According to r2SCAN meta-GGA, Mg2PCl (Pmc21) has a magnetic moment of 0.0 μB/atom.
At the HSE06 hybrid DFT level, PbHgP2Se6 (P-1) shows a theoretical least direct gap of 2.25 eV.
At the r2SCAN+rVV10 level, LuTe3 (P21/m) shows a magnetic moment of 0.0 μB/atom.
According to r2SCAN+rVV10, AgScS2 (R3m) has a theoretical least direct gap of 2.22 eV.
According to r2SCAN meta-GGA, CaPO3F (P63mc) has a density of 2.67 g/cm³ and a cohesive energy of 5.53 eV/atom.
At the r2SCAN meta-GGA level, BaMgGa (P4/nmm) shows a volume of 31 Å³/atom.
At the r2SCAN+rVV10 level, RbBr3 (P2/m) shows a magnetic moment of 0.0 μB/atom.
According to r2SCAN meta-GGA, K3(N3)2Cl (P4/mmm) has a formation energy of -0.6 eV/atom.
Measurements on CuBr2 (C2/m) find a volume of 25.58 Å³/atom (293 K, diffraction). At the r2SCAN+rVV10 level, CuBr2 (C2/m) shows a volume of 25 Å³/atom.
According to r2SCAN+rVV10, PtTeI (Pmmn) has a share of sunlight that a flat surface absorbs of 50 %, a plasmonic quality −ε1/ε2 at 633 nm of 0.00 and a reflectance at 633 nm of 54 %.
According to r2SCAN+rVV10, TiSiN2F (R3m) (remark: the magnetic order is undecided) has a largest atomic moment of 0.47 μB, a magnetisation of 0.16 T, a size of the spin polarisation at Fermi level of 6 % and a lead of parallel spins over the best other order of 0.0 meV per magnetic atom.
At the r2SCAN+rVV10 level, KBi(IO3)4 (Pnc2) shows a static dielectric constant of 16.
According to r2SCAN meta-GGA, Th3Pt2AuAl3 (P-62m) has a density of 11.55 g/cm³, a cohesive energy of 5.79 eV/atom and a states at Fermi level of 0.608 per eV per atom.
According to r2SCAN meta-GGA, La2O2(CN2) (Cmce) has a density of 5.61 g/cm³, an energy above competing phases of -65 meV/atom and a cohesive energy of 6.72 eV/atom.
According to r2SCAN meta-GGA, ScBO3 (Cmc21) has a formation energy of -3.2 eV/atom.
According to r2SCAN meta-GGA, NdBiO4 (C2/c) has an electronic permittivity of 5.22, a lowest optical vibration at Γ of 93 cm⁻¹, a highest vibration at Γ, with the longitudinal shift of 647 cm⁻¹ and a mean frequency of the polar vibrations of 185 cm⁻¹.